2H-WSe2 [P63/mmc] (at 1.5 GPa) was studied in rev-vdW-DF2, where its lowest Γ-point phonon frequency excluding acoustic modes (imaginary reported as negative) equals 27.12 cm^-1, its orientation-averaged phonon thermal conductivity at 300 K equals 36.17 W/mK, its in-plane (⊥ c) lattice thermal conductivity at 300 K equals 51.88 W/mK, its c-axis lattice thermal conductivity at 300 K equals 4.741 W/mK and its direction-averaged lattice contribution to the thermal conductivity at 300 K with every element isotopically pure equals 39.03 W/mK. Measurements on WSe2 (P63/mmc) at ambient pressure find a thermal conductivity of 2 W/(m K) (along c, bulk), a thermal conductivity of 40 W/(m K) (in the basal plane, 295 K, time-domain thermoreflectance) and a thermal conductivity of 2.2 W/(m K) (along c, 295 K, time-domain thermoreflectance).
Cd4Te3O [P-43m] was studied in r²SCAN, where its cell volume per atom equals 29.4 Å³/atom.
Li7TaO6 [R3] (+2.4% biaxial strain parallel to (0001), zero out-of-plane strain) was studied in r²SCAN, where its lowest Γ-point phonon frequency excluding acoustic modes (imaginary reported as negative) equals 169.3 cm^-1, its average high-frequency dielectric constant equals 3.218, its orientationally averaged refractive index in the long-wavelength limit equals 1.794 and its birefringence n∥ − n⊥ relative to the optic axis equals 0.027.
indium monosulfide (InS) [R3m] (lattice fixed to that of InSe) was studied in HSE06+D3(BJ), where its calculated E_gap equals 1.31 eV. Experimentally, unstrained InS (orthorhombic, Pnnm) has a band gap of 1.9 eV.